optB88-vdW run on Mn2TeSe in P3m1, spins ferromagnetic finished: cell volume per atom = 29.1 Å3/atom
MACE-MPA-0 (machine-learned potential) run on trigonal Ga₂AlSbN₂As₂ in #156 finished: cell volume per atom = 17.8 Å3/atom
PET-OMat-S (machine-learned potential) run on cubic sodium oxide in #224 finished: cell volume per atom = 21.5 Å3/atom; vs expt.: Na2O (Fm-3m): volume = 14.25 Å³/atom (diffraction)
PBEsol run on tetragonal PZT 50/50 in #107, +1% biaxial strain in the (100) plane finished: cell volume per atom = 13.5 Å3/atom
PBE run on tetragonal ordered W₀.₅Mo₀.₅Se₃ in #99 finished: cell volume per atom = 34.2 Å3/atom
PET-MAD-S 1.6 (machine-learned potential) run on zinc-blende Si₀.₅Ge₀.₅, +1.2% biaxial strain in the (110) plane finished: cell volume per atom = 21.8 Å3/atom
PBE run on fcc gold finished: cell volume per atom = 17.9 Å3/atom; vs expt.: volume = 16.88 Å³/atom (293 K, diffraction)
SevenNet-l3i5 (machine-learned potential) run on rhombohedral BaAl₂TiO₆ in #155, at 4 GPa finished: cell volume per atom = 10.7 Å3/atom
LDA run on tetragonal ZnZrO₂Se in #123 finished: cell volume per atom = 17.4 Å3/atom
rev-vdW-DF2 run on tetragonal PtGeO₂ in #99 finished: cell volume per atom = 13.9 Å3/atom
PBE run on tetragonal Cr₄NiP in #124 finished: cell volume per atom = 11.5 Å3/atom
PBE run on tetragonal Nb₂TaRu₃ in #123 finished: cell volume per atom = 16.0 Å3/atom
PBE run on ZrCuAl2 in P4/nmm finished: cell volume per atom = 16.8 Å3/atom
WC run on hexagonal ordered Si₀.₅Sn₀.₅ in #187 finished: cell volume per atom = 26.4 Å3/atom
PET-OMat-S (machine-learned potential) run on orthorhombic ordered Sn₀.₁₂₅Si₀.₃₇₅Ge₀.₅ in #25, -1.5% biaxial strain in the (001) plane finished: cell volume per atom = 23.2 Å3/atom
PET-OMat-S (machine-learned potential) run on tetragonal KNaFeF₄ in #107, at 3 GPa finished: cell volume per atom = 14.7 Å3/atom
PBEsol run on zinc-blende gallium antimonide finished: cell volume per atom = 28.5 Å3/atom
PBE run on tetragonal Sr₂ZrTiO₆ in #87, at 1.5 GPa finished: cell volume per atom = 13.2 Å3/atom
PBEsol run on orthorhombic titanium monosilicide in #65, +1% uniaxial strain along [010] finished: cell volume per atom = 14.3 Å3/atom
CHGNet 0.3.0 (machine-learned potential) run on orthorhombic ZnSnN2 in Pna21 finished: cell volume per atom = 13.9 Å3/atom
MACE-MPA-0 (machine-learned potential) run on monoclinic Ga₂GeSiO₇ in #8 finished: cell volume per atom = 11.4 Å3/atom
CHGNet 0.3.0 (machine-learned potential) run on cubic LuNi₄Sn in #216, +1% biaxial strain in the (001) plane finished: cell volume per atom = 14.2 Å3/atom; vs expt.: unstrained LuNi4Sn (F-43m): volume = 14.18 Å³/atom (diffraction)
PBE run on maldonite (Au₂Bi) finished: cell volume per atom = 21.9 Å3/atom; vs expt.: volume = 20.87 Å³/atom (diffraction)
TPSS run on rhombohedral PbSnSeTe in #160, -2.4% biaxial strain in the (0001) plane finished: cell volume per atom = 30.4 Å3/atom